Measurements on CuBS2 (I-42d) find an optical gap of 3.61 eV (at an unstated temperature, by diffuse reflectance, on a powder).
Q: What does DFT (PBEsol) give for a Ni substitutional on B in chalcopyrite CuBS2 (1 in 10) (remark: doubtful: the moment doesn't fit the electron count, so bands are partly filled on this k-mesh)?
A: The calculated widest gap near the Fermi level is 1.361 eV and the calculated gap between filled and empty levels is 0.000 eV.

Q: What does DFT (PBEsol) give for TlAlPo2 (space group I4/mcm) (remark: without LO-TO splitting)?
A: The highest zone-center phonon is 293 cm-1.